Calculated properties

* CoW (Pm-3m): WC V/N 13.1 Å^3/atom
* GaN: GW (G0W0@PBE) calculated direct band gap 2.601 eV; vs experiment: band gap = 3.39 eV (2H, 300 K)
* Ni2PBr (P3m1): DFT-PBEsol V/N 17.1 Å^3/atom
* Co2PdNiGe4 (Pm): DFT-PBEsol calculated band-gap energy 0.00 eV
* K2NbSe6Ta (Fm-3m), under 4 GPa: PBE+rVV10L V/N 25.3 Å^3/atom
* Cd3SeTe2 (P3m1): Stillinger-Weber (force field) elastic stiffness c44 20.83 GPa, Poisson's ratio (Hill) 0.288, longitudinal wave speed cL in a polycrystal 3.612 km s⁻¹, speed of sound (shear waves, polycrystal) 1.972 km s⁻¹, Debye temperature derived from elastic moduli 206.7 K
* NaLiTa2O6 (Cmmm): MACE-MPA-0 (machine-learned potential) bulk modulus B 144 GPa
* C2N3Ti5 (R-3m), biaxial ε∥ = -2%, (0001) plane: MS2 V/N 9.5 Å^3/atom
* AsGaIn2Sb2 (P3m1), +2% strain along [1-100], no Poisson relaxation: PET-OMat-S (machine-learned potential) total energy per atom referenced to zero strain 2.892 meV atom⁻¹, longitudinal stress in uniaxial tension (+) or compression (−) 1.424 GPa
* AsGaInP (R3m), (0001)-plane biaxial strain: +1%, cell clamped out of plane: DFT-PBE minimum optical phonon frequency ω_min at the Γ point (imaginary modes negative) 56.94 1/cm
* Ba2NbO6Y (P4/mmm): DFT-r2SCAN E_form -3.27 eV/atom
* Ba2O9SrTi3 (P3m1), (001)-plane biaxial strain: +1.5%, cell clamped out of plane: DFT-PBE (remark: doubtful: the cells may differ in a second way, such as a distortion that only some of them made, so their differences needn't come from the stated change) total energy per atom referenced to zero strain 3.949 meV atom⁻¹, mean in-plane stress (negative in compression) 3.560 GPa
* Mo2SSe3, sheet, +3% uniaxial strain along a shortest lattice vector: DFT-PBEsol (remark: doubtful) ionisation energy 5.38 eV
* Co3Fe4Ni (P4/mmm): RPBE magnetic moment 2.14 Bohr magnetons per atom
* Hf3O8Ti (I-42m), -2.4% [110] uniaxial strain: PET-MAD-S 1.6 (machine-learned potential) total energy per atom referenced to zero strain 1.258 meV atom⁻¹, longitudinal stress in uniaxial tension (+) or compression (−) -1.659 GPa
* O4SiZr (Pmc21): SCAN (remark: doubtful: it includes the strain energy of another functional's geometry) E_form -3.29 eV/atom; vs experiment: O4SiZr (zircon, I41/amd): formation enthalpy = -2033.4 kJ/mol (298 K)
* CrAsS4, sheet, +1.5% biaxial strain in its plane: SCAN (remark: not the ground state) electron affinity (EA) 5.64 eV
* AgAsO2 (P4mm), at 1.5 GPa: AM05 (remark: doubtful) DOS within ~0.2 eV of EF 0.110 states/eV per atom
* BaHf2O6Sr (P4/mmm), -2.4% [110] uniaxial strain: DFT-PBEsol calculated band-gap energy 3.54 eV
* Ag2Al2CuIr (P-4m2): revPBE (remark: doubtful) DOS within ~0.2 eV of EF 0.358 states/eV per atom
* FeNdNi4 (P-6m2): DFT-PBEsol V/N 13.4 Å^3/atom
* AsGa (P63/mmc): DFT-PBE DOS within ~0.2 eV of EF 0.443 states/eV per atom, average Fermi velocity 8.523 10⁵ m/s
* GeMoSi3Ti3 (Pm): DFT-r2SCAN V/N 14.8 Å^3/atom
* SSe8TeZn10 (Cm): DFT-HSE06 calculated band-gap energy 2.09 eV
* Al2Ga2PSb3 (P-4m2): DFT-PBE V/N 27.8 Å^3/atom
* 6H-CSi (P63mc), initial symmetry P63mc, configuration 2: non-SCC DFTB (tight binding) structural energy difference relative to the R3m form -1.79 meV atom⁻¹
* TiMoN2 (P-3m1), on the lattice of HfMoN2: DFT-PBEsol average Fermi velocity 3.420 10⁵ m/s
* PtSiZr (F-43m), biaxial ε∥ = -1.5%, (001) plane: DFT-PBE V/N 18.9 Å^3/atom; vs experiment: unstrained PtSiZr (Pnma): volume = 16.17 Å³/atom (295 K, diffraction)
* Ruddlesden-Popper Sr2SnO4 (I4/mmm): DFT-PBEsol V/N 14.8 Å^3/atom
* Cr2Zr2C3Si (P3m1): DFT (LDA) E_form -0.34 eV/atom
* hexagonal Cl3CsMg, biaxial ε∥ = -3.6%, (0001) plane: DFT-PBE relative change in the (0001) interplanar spacing 0.635 %
* La2PtZn (P4/mmm): DFT-PBE density 8.708 g cm⁻³, average nearest-neighbour interatomic distance 3.193 Å, a-axis length 3.745 Å, lattice constant c 7.319 Å, mean bond length between the Pt site and its 8 nearest neighbours 3.167 Å